| formula | space group | system | observed | method | average volume per atom [A^3/atom] |
|---|---|---|---|---|---|
| tetragonal yttrium niobate | - | -0.75% uniaxial strain along [001] | unstrained YNbO4 (C2/c): volume = 12.22 Å³/atom (diffraction) | MACE-MPA-0 (machine-learned potential) | 12.9 |
| Zr3GaC | Pm-3m | - | - | r2SCAN | 18.2 |
| Zn2GeSiBiSb3 | P1 | - | - | LDA | 27.7 |
| Au2ZnGeSe4 | I-4 | - | - | HSE06 | 24.5 |